| crystal | symmetry | theory | result | experiment |
|---|---|---|---|---|
| Zr5SbAs2 | I4/mcm | r²SCAN | Re(ε) at 633 nm -1.2; Im(ε) at 633 nm 18 | - |
| Na2HgThS4 | P2/m, monoclinic | HSE06 | calculated energy band gap 1.98 eV | - |
| Na3CoGa3O8 | R-3m, rhombohedral | r2SCAN+U | average partial charge on sodium by Bader partitioning 0.87 e; average partial charge on cobalt by Bader partitioning 1.65 e; average partial charge on gallium by Bader partitioning 1.96 e; average partial charge on oxygen by Bader partitioning -1.27 e | - |
| Mg2RhSi3 | P6_3/mmc, hexagonal | r²SCAN | abs. cross section per particle volume (small sphere in water, 400–700 nm) 9.1 μm²/μm³; abs. cross section per particle volume (small sphere in water, 700–1350 nm) 3.5 μm²/μm³ | - |
| Zr5Ru3 | P4/mmm, tetragonal | r²SCAN | calculated energy band gap 0.00 eV | - |
| Sr2Cu2Au | C2/m, monoclinic | r²SCAN | average atomic basin volume of strontium from Bader analysis 21.3 Å3; average atomic basin volume of copper from Bader analysis 26.6 Å3; average atomic basin volume of gold from Bader analysis 32.3 Å3 | - |
| Ag3Zn6Al | P21/m | r²SCAN | partial DOS of Ag 4d states at E_F per eV and Ag atom 0.038; partial DOS of Zn 3d states at E_F per eV and Zn atom 0.006; partial DOS of Al 3p states at E_F per eV and Al atom 0.26 | - |
| YScCF2 | P3m1, trigonal | r²SCAN | EFG tensor eigenvalue V_zz for Y 3.08 ×10²¹ V/m²; EFG asymmetry parameter η at the Y site 0.00; EFG tensor eigenvalue V_zz for Sc 1.68 ×10²¹ V/m²; EFG asymmetry parameter η at the Sc site 0.00; magnitude of C_Q(Sc) 8.96 MHz; highest Sc NQR frequency 1.92 MHz | - |
| Ca2Ga2GeO7 | P2_1, monoclinic | r²SCAN | average partial charge on calcium by Bader partitioning 1.66 e; average partial charge on gallium by Bader partitioning 1.90 e; average partial charge on germanium by Bader partitioning 2.40 e; average partial charge on oxygen by Bader partitioning -1.36 e | - |
| LaAu2Zn4 | P4_2/mnm, tetragonal | r²SCAN | formation enthalpy -0.48 eV atom⁻¹ | - |
| Ca2Ag5Zn4 | Immm, orthorhombic | r²SCAN | partial DOS of Ca 3d states at E_F per eV and Ca atom 0.39; partial DOS of Ag 4d states at E_F per eV and Ag atom 0.037; partial DOS of Zn 3d states at E_F per eV and Zn atom 0.005 | - |
| Sc2Rh5SnB2 | P4/mbm, tetragonal | r²SCAN | EFG tensor eigenvalue V_zz for B -0.52 ×10²¹ V/m²; EFG asymmetry parameter η at the B site 0.51; magnitude of C_Q(B) 0.514 MHz; highest B NQR frequency 0.268 MHz | - |
| Tl6HgBr8 | R-3 | r2SCAN + spin-orbit coupling | VB spin splitting 0.00 meV; valence-band spin-splitting coefficient α 0.00 eV Å; spin-orbit-induced spin splitting in the conduction band 0.00 meV; CB spin-splitting coefficient α 0.00 eV Å | - |
| NH4Y(SO4)2·H2O | P2_1/c, monoclinic | r²SCAN | volume per atom 10.1 Å3/atom | volume 10.08 Å³/atom (296 K, diffraction) |
| Mg3MnO2(BO3)2 | C2/m, monoclinic | r2SCAN+U | effective mass of electrons 9.70 m_0 | - |
| Mg2Cu6Ga5 | Pm-3, cubic | r²SCAN | average atomic basin volume of magnesium from Bader analysis 6.1 Å3; average atomic basin volume of copper from Bader analysis 14.7 Å3; average atomic basin volume of gallium from Bader analysis 16.6 Å3 | - |
| PuVF6 | P-1, triclinic | r2SCAN+U shifted to the HSE06 gap | refractive index at 589 nm in a direction 34° from the a axis 1.57; principal refractive index at 589 nm (43° from b) 1.67; principal refractive index at 589 nm (47° from b) 1.74 | - |
| TaVSi | P4/nmm | r²SCAN | unscreened free-carrier plasma energy ħω_p 4.35 eV; energy of the lowest-lying plasmon 20.72 eV; solar absorptance of an opaque sample 42 %; daylight transmission at 10 nm thickness 18 %; width of the photon-energy range with hyperbolic dispersion 0.00 eV; interband ε_2 averaged over 800–2500 nm 36 | - |
| SrPbGeS4 | P2_1/m, monoclinic | r2SCAN+rVV10 | electron effective mass at 5° from the normal to the ab plane 0.50 m_0; electron mass parallel to the b-axis 0.54 m_0; m_e* (5° from [100]) 0.94 m_0 | - |
| ThWO4(TeO3) | P21/c | r²SCAN | hydrostatic pressure coefficient of the energy gap -54.6 meV/GPa; calculated band gap volume deformation potential 5.44 eV; calculated dE_g^dir/d ln V 5.44 eV; bulk modulus under hydrostatic loading 99.7 GPa | - |
| Cs2NpO2F4 | C2/m, monoclinic | r2SCAN+U | ΔE_hull 0.0 meV per atom; density 5.55 g/cm3 | - |
| LaRuGa6 | P4/mmm, tetragonal | r²SCAN | La 5d electron count per atom (filled states) 2.1; DOS-weighted average of E − E_F over occupied La 5d states -2.51 eV; La 4f electron count per atom (filled states) 0.2; DOS-weighted average of E − E_F over occupied La 4f states -1.30 eV; Ru 4d electron count per atom (filled states) 7.6; DOS-weighted average of E − E_F over occupied Ru 4d states -2.00 eV | - |
| BaTeS2O8 | C2/m, monoclinic | r²SCAN | Ba 5p electron count per atom (filled states) 6.0; centre of gravity of the occupied Ba 5p states with respect to the top of the valence band -12.58 eV; Te 5s electron count per atom (filled states) 1.9; centre of gravity of the occupied Te 5s states with respect to the top of the valence band -9.70 eV; Te 5p electron count per atom (filled states) 2.9; centre of gravity of the occupied Te 5p states with respect to the top of the valence band -2.25 eV | - |
| Li3Al3(PO4)3(OH)2F | P1 | r²SCAN | volume per atom 9.2 Å3/atom | - |